| formula | symmetry | system | experiment | method | remark | highest zone-center phonon frequency [cm⁻¹] |
|---|---|---|---|---|---|---|
| rocksalt GaP | Fm-3m | - | GaP (F-43m): highest zone-centre phonon 364.8 cm⁻¹ (far-infrared ellipsometry) | LDA | without LO-TO splitting | 176 |
| BN | F-43m | - | highest zone-centre phonon 1054 cm⁻¹ | GFN1-xTB (tight binding) | without LO-TO splitting | 1007 |
| L12 AlNi3 | - | biaxially strained by +3.6% in the (110) plane, cell otherwise fixed | - | GGA-PBEsol | without LO-TO splitting | 315 |
| wurtzite CdSe | - | +1.6% isotropic strain within the (11-20) plane | - | GGA-PBEsol | without LO-TO splitting | 179 |
| monoclinic Cd4SeTe3 | Pm | -1.5% isotropic strain within the (001) plane | - | GGA-PBEsol | without LO-TO splitting | 180 |
| trigonal Sn7Ge4Si | P3m1 | +0.8% isotropic strain within the (0001) plane | - | GGA-PBEsol | without LO-TO splitting | 315 |
| tetragonal Zn4LuMg2 | I4/mmm | - | - | PET-OMAD-S (machine-learned potential) | without LO-TO splitting | 400 |
| hexagonal Ba3Na3P2Sb | P-62m | - | - | GGA-PBEsol | without LO-TO splitting | 196 |
| cubic IrRuNbMg | F-43m | - | - | LDA | without LO-TO splitting | 335 |
| NiPSe | P3m1 | on the lattice of NiPTe | - | rVV10 | without LO-TO splitting | 267 |
| orthorhombic TiCdCu2S2Se2 | Fmm2 | - | - | GGA-PBEsol | without LO-TO splitting | 399 |
| tetragonal Y3CuN2S2 | P-4m2 | - | - | r²SCAN | without LO-TO splitting | 510 |